Simulation summary

At the DFT-r2SCAN level, kappa-aluminium oxide (+2.4% biaxial strain in the (010) plane, other dimensions held) (remark: doubtful) shows a reciprocal of the direction-averaged inverse hole effective mass of 2.797 m_0. At the PET-OMAD-S (machine-learned potential) level, Ga3InN4 (I4/mmm, no. 139) shows a formation energy per atom of -0.03 eV atom⁻¹. According to r2SCAN0, rhombohedral barium titanium oxide (R3m, no. 160) has a theoretical minimum direct energy gap of 5.526 eV. In the lab, BaTiO3 (P4mm) shows a smallest direct gap of 3.05 eV (298 K, optical absorption). At the DFT-PBEsol level, In2GaBAs4 (I-4) (+2% biaxial strain in the (100) plane) shows a c of 11.27 Å, a mass density of 5.549 g/cc, an average nearest-neighbour interatomic distance of 2.296 Å, a shortest bond length from As to its first coordination sphere of 2.118 Å, a longest center-to-vertex distance in the As coordination polyhedron of 2.121 Å and a lattice strain Δd/d0 of the (100) planes of -1.928 %. At the DFT-r2SCAN level, Cu2ZnSiO4 (P-3m1) shows a density of states N(E) averaged over approximately EF ± 0.2 eV of 0.251 states/eV per atom, a spin polarization near EF of -57.61 % and a largest local magnetic moment (spin contribution) of 0.134 μ_B. According to DFT-PBEsol, Ba2SnTiO6 (P4/mmm, no. 123) has an average volume per atom of 13.3 Å³ per atom. At the vdW-DF level, TaPtSe4 (P2/m, no. 10) (at 3 GPa) shows a theoretical band-gap energy of 0.00 eV. According to PET-OMAD-S (machine-learned potential), face-centered cubic titanium has an average volume per atom of 16.7 Å³ per atom. In the lab, Ti (P63/mmc) shows a volume of 17.66 Å³/atom (diffraction). According to SevenNet-0 (machine-learned potential), ErTaC2 (R-3m) has a Hill-averaged shear modulus GH of 100.3 GPa, an isotropic Young's modulus in the Voigt–Reuss–Hill (VRH) scheme of 256.7 GPa, a second-order elastic constant C11 of 310.6 GPa, a second-order elastic constant C12 of 106.2 GPa, a second-order elastic constant C13 of 145.2 GPa and a second-order elastic constant C33 of 346.5 GPa. According to PET-OMAD-S (machine-learned potential), SnGe3 (P-4m2) has a formation energy per atom of 0.04 eV atom⁻¹. According to DFT-PBEsol, PdNi3Si4 (Pm, no. 6) (-0.75% biaxial strain in the (001) plane) has a unit-cell parameter a of 5.209 Å, a b lattice parameter of 3.326 Å, a c of 5.739 Å, a mass density of 6.595 g/cc, an average nearest-neighbour interatomic distance of 2.294 Å and a shortest bond length from Pd to its first coordination sphere of 2.354 Å. According to DFT-PBE, WMoSi4 (C2/m, no. 12) (+0.75% biaxial strain in the (001) plane) has a density of states N(E) averaged over approximately EF ± 0.2 eV of 0.095 states/eV per atom, a strain energy of 2.302 meV per atom and a ⟨σ∥⟩ (tension positive) of 3.635 GPa.